Simulation summary

- Mg2ZnCdTi2O8 (Imm2): r²SCAN lowest zone-center optical phonon frequency (negative if imaginary) 42.74 cm^-1
- CuPt-ordered Ga2PAs (R3m): M06-HF calculated direct band gap 6.569 eV [measured: GaP0.5As0.5 (alloy, F-43m): smallest direct gap 2.04 eV (polycrystal, 1e+17 carriers per cm³, 300 K, electroreflectance)]
- Tl12Mn (Im-3): r²SCAN volume per atom 29 Å^3/atom
- monoclinic BaCO3, at 12 GPa: HSE06+BSE Eb^exc of the direct-exciton ground state 2.054 eV, real part of the complex refractive index at 589 nm with excitonic effects 1.932 [measured: BaCO3 (Pnma) at ambient pressure: refractive index 1.6 (pigment)]
- N (P63/mmc), +4.5% uniaxial strain along [11-20]: DD-PBE0 calculated electronic band gap 14.5 eV [measured: N2 (Pa-3): optical gap 8.5 eV (film, 6 K, VUV absorption)]
- Zr2TiS2Se4 (C2/m), +1.5% biaxial strain in the (010) plane: GFN1-xTB (tight binding) (remark: doubtful: it relaxed to a cell whose proportions differ from the given one's by over 8%) DOS within ~0.2 eV of EF 1.098 states/eV per atom, ⟨σ∥⟩ (tension positive) 1.158 GPa
- TaPd (P4/nmm): PBEsol+SOC ΔEf -0.4 eV atom⁻¹
- Al2B3N5 (I-4m2): GGA-PBEsol lowest zone-center optical phonon frequency (negative if imaginary) 206.0 cm^-1, average high-frequency dielectric constant 4.813, n_avg (long-wavelength limit, mean over directions) 2.194, refractive index difference ne − no -0.015
- Cu3IrPt2 (P4/mmm): r²SCAN bulk resistivity × MFP, c direction 10.25 10⁻¹⁶ Ω m²
- SrBa3 (P4/mmm): HSE06 (remark: doubtful: it includes the strain energy of another functional's geometry) ΔEf 0.0 eV atom⁻¹
- PtMgCdSb (F-43m): GGA-PBEsol lowest zone-center optical phonon frequency (negative if imaginary) 18.44 cm^-1
- AlGa2InAs4 (Pmm2), +1.6% biaxial strain in the (001) plane, other dimensions held: HSE06 calculated electronic band gap 1.1 eV